Calculations on 4H-lead(II) iodide with r²SCAN+rVV10 yield a volume of 42.4 Å³/atom. Measurements on PbI2 (P63mc) find a volume of 41.84 Å³/atom (diffraction).

Calculations on Sr3Pb4Te7 in R3 with r²SCAN+rVV10, averaged at 300 K yield a mean hole mass of 0.64 mₑ.

With DFT (r2SCAN), we obtain for Cs2W2O7 in C2/c a density of 5.07 g/cm³, an energy above competing phases of 62 meV/atom and a cohesive energy of 5.71 eV/atom.

With r²SCAN+rVV10, we obtain for LiCaAcN2 in P3m1 a lowest optical vibration at Γ of 92 cm⁻¹, a highest vibration at Γ, with the longitudinal shift of 560 cm⁻¹ and a mean frequency of the polar vibrations of 143 cm⁻¹.